Compound; Symmetry; Case; Functional; Remark; Result; observed
scandium indium aluminum nitride (Sc₂InAl₃N₆); No. 38; +2% biaxial strain in the (001) plane; DFT-PBE; -; "unit-cell edge length a 4.480 angstrom; lattice parameter b 4.484 angstrom; lattice parameter c 12.71 angstrom; density ρ 4.809 g cm⁻³; mean NN distance 2.039 angstrom; minimum first-shell coordination distance d_min of Al 1.968 angstrom"; -
Ba3LaPb2; Immm; -; DFT-PBEsol; without LO-TO splitting; ω_max(Γ) 95 cm^-1; -
Mo₂S₃Se; -; freestanding sheet; LDA+SOC; -; calculated smallest valence-to-conduction band gap at the same k-point 1.612 eV; -
WO2; P42/mnm; on the lattice of SnO2; SCAN; -; average DOS within approximately ±0.2 eV of the Fermi level 0.842 states/eV per atom; -
PtPdNi4; R-3m; -; EAM (force field); -; "elastic stiffness constant C11 249.8 GPa; elastic stiffness constant C12 126.8 GPa; elastic stiffness constant C13 17.94 GPa; elastic stiffness constant C33 320.7 GPa; elastic stiffness constant C44 -35.09 GPa"; -
Ta₃Si₄As₂; No. 21; -; PET-OMat-S (machine-learned potential); -; "shear modulus (VRH average) 97.20 GPa; VRH Young's modulus 243.1 GPa"; -
ScSn2NbO6; Amm2; -; DFT-PBE; without LO-TO splitting; ω_max(Γ) 721 cm^-1; -
HfTiO4; I-4m2; -; DFT-PBE; -; calculated band gap 2.21 eV; HfTiO4 (orthorhombic, Pbcn): optical gap = 3.42 eV (nanostructure, nanocrystalline sputtered film, allowed indirect transition, optical transmission)
SnSe; -; sheet, -2% biaxial strain in its plane; HSE06@PBE; -; calculated band gap 1.03 eV; -
ZrTiN₂O; No. 9; -2% biaxial strain in the (001) plane; DFT-PBE; -; "longest O bond length in the first coordination shell 2.212 angstrom; strain along the (001) plane normal 2.064 %"; -
zirconium sulfide (ZrS₂); No. 29; +0.75% uniaxial strain along [100]; DFT-PBEsol; without LO-TO splitting; ω_max(Γ) 374 cm^-1; unstrained ZrS2 (P-3m1): highest zone-centre phonon = 335 cm⁻¹ (Raman at room temperature)
AlBNAs; No. 25; at 12 GPa; DFT-PBEsol; -; "longest N bond length in the first coordination shell 1.549 angstrom; volume change -7.383 %"; -
mercury bismuth bromide (Hg₂BiBr); No. 166; at 4 GPa; DFT-PBEsol; -; calculated band gap 0.00 eV; -
cesium telluride (Cs₂Te); No. 43; -; PET-OMAD-S+D3(BJ) (machine-learned potential); -; volume per atom 49.0 Å³/atom; -
tantalum platinum telluride (TaPtTe₄); No. 10; -; optB88-vdW; -; E_form -0.21 eV atom⁻¹; -
titanium vanadium silicide (TiVSi₂); No. 65; at 4 GPa; LAK; -; DOS at the Fermi level 0.568 states/eV per atom; -
Ga2AlPAs2; P3m1; -2.4% uniaxial strain along [0001]; PBE0@PBE; -; calculated smallest valence-to-conduction band gap at the same k-point 2.115 eV; -
barium strontium zirconium oxide (BaSrZr₂O₆); No. 38; -; DFT-PBEsol; -; electron band mass 0.53 mₑ; -
ZrW3Si4; Pmm2; on the lattice of ZrTi3Si4; DFT-PBEsol; -; average DOS within approximately ±0.2 eV of the Fermi level 0.693 states/eV per atom; -
FeBC; No. 186; on the lattice of OsBC; optB86b-vdW; -; "average DOS within approximately ±0.2 eV of the Fermi level 0.350 states/eV per atom; electron spin polarization in an energy window around EF -36.92 %; largest single-site spin moment (m_max) 2.702 μ_B"; -
Ga₂SeS; No. 187; -; PBE0@PBE; -; calculated band gap 2.49 eV; -
MgBa₂TeO₆; No. 225; -; DFT-r2SCAN; -; "shear modulus (VRH average) 79.93 GPa; VRH Young's modulus 197.9 GPa; elastic stiffness constant C11 199.9 GPa; elastic stiffness constant C12 89.09 GPa; elastic stiffness constant C44 102.2 GPa"; -
NaNbO2S; P4/mmm; at 20 GPa; DFT-PBEsol; -; "unit-cell edge length a 3.796 angstrom; lattice parameter c 4.718 angstrom; density ρ 4.394 g cm⁻³; mean NN distance 2.148 angstrom; minimum first-shell coordination distance d_min of Na 2.684 angstrom; longest Na bond length in the first coordination shell 2.684 angstrom"; -
calcium nickel copper phosphide (Ca₂Ni₄Cu₂P₅); No. 139; -; DFT-PBE; -; net magnetization 0.00 μB per atom; -